MnCoFe6Ni16 (Cmmm) was studied in r²SCAN, where its mean interatomic distance between cobalt and its 12 nearest neighbouring atoms equals 2.501 Å.

Within r²SCAN, a (11-20) film of Zr3O (about 11 Å thick, with Ti for the outermost Zr) is found to have a magnetic moment per atom of 0.37 μ_B/atom.

Within GGA-PBEsol, SrPt3Si2 (P63/mmc) is found to have an atomic volume of 18.2 Å³ per atom.

Within r2SCAN+rVV10, GaAl3P3Sb (P3m1) is found to have a theoretical largest Eg near the Fermi energy of 0.229 eV and a theoretical energy separation between the highest filled and lowest empty states of 0.229 eV.

NbPd12Al3 (P4/mmm) was studied in r²SCAN, where its enthalpy of formation equals -0.60 eV per atom.

A neutral vacancy on the Ca sublattice (4-fold site) in BaCa2Au2 (Cmc21) (30-atom cell) was studied in WC, where its average DOS within approximately ±0.4 eV of the Fermi level equals 0.673 states/eV per atom.

Hf3PtS8 (P2/m) was studied in rVV10, where its direction-averaged hole mass mh (harmonic mean) equals 0.761 m_e, its GH equals 20.40 GPa, its Hill Young's modulus EH equals 52.01 GPa and its Poisson's ratio from the Hill-averaged bulk and shear moduli equals 0.275.

A (101) slab of MgV2Ir3 (P4/mmm) (8.2 Å film) was studied in BLYP (remark: doubtful: it includes the strain energy of another functional's geometry), where its surface formation energy equals 1.95 J/m^2.

Within r2SCAN+rVV10, a (010) slab of Pd3Sb2 (Ibam) (21.7 Å film) is found to have an average DOS within approximately ±0.2 eV of the Fermi level of 0.377 states/eV per atom.

Within LDA, the (001) surface of AgAsS (Pnma) (14.8 Å film) (remark: doubtful: it includes the strain energy of another functional's geometry) is found to have a surface formation energy of 0.90 J/m^2.

Within GGA-PBEsol, AgSn4 (P4/nbm) (remark: without LO-TO splitting) is found to have a highest optical phonon frequency at Γ of 135 cm-1.

Ba2VN3 (Cmcm) was studied in DD-RSH-CAM, where its theoretical largest Eg near the Fermi energy equals 2.215 eV and its theoretical energy separation between the highest filled and lowest empty states equals 2.215 eV.

Within TM, Ta substituting for Nb (site 2 of 4) in Nb4MoCN4 (P3m1) (1 in 16) is found to have an average DOS within approximately ±0.4 eV of the Fermi level of 0.182 states/eV per atom.

magnesium germanium nitride (I-42d) was studied in GGA-PBEsol, where its atomic volume equals 11.8 Å³ per atom.

A (100)-oriented film of SrPd2Si2 (about 8 Å thick, with Pt for the outermost Pd) was studied in vdW-DF-cx, where its average DOS within approximately ±0.2 eV of the Fermi level equals 0.441 states/eV per atom.

Within LDA, BiSbTe3 (R3m) (remark: doubtful: it includes the strain energy of another functional's geometry) is found to have an enthalpy of formation of -0.15 eV per atom.

Experimentally, ZnAl2O4 (Fd-3m) has a = 8.062 Å (spinel) and a density of 4.58 g/cm³ (spinel, specific gravity). ZnAl2O4 spinel (Fd-3m) was studied in r²SCAN, where its length of lattice vector a equals 8.081 Å, its crystallographic density Dx equals 4.616 g/cc, its mean NN distance equals 1.917 Å and its mean interatomic distance between zinc and its 4 nearest neighbouring atoms equals 1.949 Å.

In experiments on bulk Ni3Sn (P63/mmc), the band gap is 0 eV (a metal, no gap). Within r²SCAN, the (100) surface of Ni3Sn (I4/mmm) (3.8 Å film) is found to have a theoretical bandgap of 0.00 eV.

A (110) slab of triclinic copper tungstate (6.9 Å film) was studied in r²SCAN (remark: not the ground state), where its conduction band minimum below the vacuum level equals 6.06 eV.

Within GGA-PBEsol, Si-site Ga in Ag2SiS3 (Cmc21) (1 in 6) is found to have a substitution energy of 0.43 eV.

In-site Fe in wolframite-type indium vanadate (P2/c) (1 in 4) was studied in LDA, where its total spin magnetic moment of the cell equals 5 μ_B and its maximum local spin moment equals 3.773 μ_B.

Within r²SCAN, Si substituting for S in zinc-blende ZnS (F-43m) (1 in 16) is found to have a total spin magnetic moment of the cell of 2 μ_B and a maximum local spin moment of 0.511 μ_B.

A (100) slab of silver antimony sulfide (Pnma) (9.3 Å film) was studied in r²SCAN, where its surface formation energy equals 0.37 J/m^2.

The (100) surface of Ga3PAs2 (C2) (17.8 Å film) was studied in HSE06, where its VBM depth below vacuum equals 5.45 eV.